Ti2O(PO4)2 (P-1): theory against experiment

Volume: calculated: r2SCAN meta-GGA 15.27 Å³/atom | measured: 14.88 Å³/atom (diffraction)